Computed values

WC run on TiIn6 (space group Fm-3m, no. 225), same cell size and shape as ZrIn6 (remark: doubtful) finished: net magnetization = 0.00 Bohr magnetons per atom
PBEsol run on Ag2CoSnS4 (space group I-42m, no. 121) (remark: not the ground state) finished: net magnetization = 0.36 Bohr magnetons per atom
PBEsol+SOC run on ZrCoNiSi2 (space group I-4m2, no. 119) finished: net magnetization = 0.14 Bohr magnetons per atom
r2SCAN run on Zr2Co2Ag (space group C2/m, no. 12) (remark: doubtful: two programs disagree under PBEsol) finished: net magnetization = 0.15 Bohr magnetons per atom
HSE06 run on Mn2Fe4Al3Sn3 (space group Imm2, no. 44) finished: net magnetization = 1.38 Bohr magnetons per atom
optB86b-vdW+U run on MnPd2O6 (space group P-31m, no. 162) finished: net magnetization = 0.33 Bohr magnetons per atom
PBEsol+U run on GdAg2Si2 (space group I4/mmm) finished: net magnetization = 0.00 Bohr magnetons per atom
TM run on FeGa2Te4 (space group P-42m, no. 111), ε = -3.6% along [001], all other strain components zero (remark: not the ground state) finished: net magnetization = 0.57 Bohr magnetons per atom
HSE06 run on CoFe7 (space group Fm-3m, no. 225) (remark: doubtful) finished: net magnetization = 2.92 Bohr magnetons per atom
AM05 run on inverse Heusler Fe2CoSi (space group F-43m, no. 216) finished: net magnetization = 1.21 Bohr magnetons per atom [experiment: saturation moment per atom 1.3 μB (polycrystal, 1.8 K, SQUID magnetometry)]
optB88-vdW run on Fe5Al4Si (space group P4/mmm, no. 123) finished: net magnetization = 0.24 Bohr magnetons per atom
LDA run on FeC2N2S2 (space group C2/m), +0.75% uniaxial strain along [100] (remark: not the ground state) finished: net magnetization = 0.57 Bohr magnetons per atom
LDA run on CoMn3Ni4 (space group P4/mmm, no. 123), uniaxial [110] strain of +1.6% (remark: not the ground state) finished: net magnetization = 0.87 Bohr magnetons per atom
r²SCAN+SOC run on NbAgCo3Ni (space group R3m) finished: net magnetization = 0.69 Bohr magnetons per atom
r2SCAN run on MnFe2Pt (space group I4/mmm, no. 139), same cell size and shape as MnFe2Ni (remark: doubtful: it relaxed to a cell whose proportions differ from the given one's by over 8%) finished: net magnetization = 2.31 Bohr magnetons per atom
PBEsol run on YNiSi (space group P-6m2, no. 187), same cell size and shape as YAuSi finished: net magnetization = 0.00 Bohr magnetons per atom